Simulation summary

Compound; Symmetry; Case; lab value; Theory; Calculated smallest valence-to-conduction band gap at the same k-point [eV]
RbLaO2; R-3m, No. 166; -; -; WC; 3.367
GaAl2NP2; P3m1, No. 156; -; -; DFT (r2SCAN); 0.552
zinc-blende aluminium arsenide; F-43m, No. 216; under biaxial strain of -0.8% in the (110) plane; unstrained AlAs (zincblende, F-43m): smallest direct gap 3.03 eV (300 K, excitonic gap, high impurity content, photoluminescence); PBE+D4; 2.062
zinc-blende CdTe; F-43m; +2.25% biaxial strain in the (111) plane; unstrained CdTe (cubic, F-43m): band gap 1.44 eV (direct); r2SCAN+D3(BJ); 0.996
α-calcium difluoride; -; P = 4 GPa; CaF2 (fluorite, Fm-3m) at ambient pressure: smallest direct gap 11.7 eV (single crystal, Γ15-Γ1 interband transition, above exciton peak, reflection spectra); PBE+D3(BJ); 7.987
rock-salt CaTe; Fm-3m; -; -; HSE06@PBE; 3.564
cubic boron monoarsenide; -; under biaxial strain of -2.4% in the (111) plane; unstrained BAs (zinc blende, F-43m): smallest direct gap 4.12 eV (300 K, spectroscopic ellipsometry); DFT (r2SCAN); 2.994
KYS2; R-3m, No. 166; under biaxial strain of +1.5% in the (0001) plane; -; HSE06@PBE; 4.162
B1 sodium iodide; -; -; band gap 5.9 eV (at an uncertain temperature); DFT (r2SCAN); 4.528
1T-SnSSe; -; under biaxial strain of +1% in the (0001) plane; -; hybrid DFT (HSE06); 1.796
BaMg2Sb2; P-3m1, No. 164; -; -; GW (G0W0 from PBE); 2.117
rhombohedral tetraaluminium tricarbide; R-3m, No. 166; P = 8 GPa; -; LDA (VWN); 1.998
boron nitride; F-43m, No. 216; under biaxial strain of -1% in the (111) plane; BN (hexagonal (layered), P63/mmc): smallest direct gap 6.42 eV (film, 300 K, photocurrent excitation spectroscopy); PW91; 8.655
BeZnS2; P-4m2, No. 115; uniaxial strain ε = -3.6% along [001]; -; DFT-PBEsol; 2.956
α-rhombohedral elemental boron; -; -; B (amorphous): smallest direct gap 2.08 eV (298 K, onset of direct absorption, tentative assignment, 0.37 um film, optical absorption); DFT (LDA); 1.747
ZnAl2Se4; I-4; -; band gap 3.52 eV (13 K, optical energy gap); HSE06@PBE; 3.222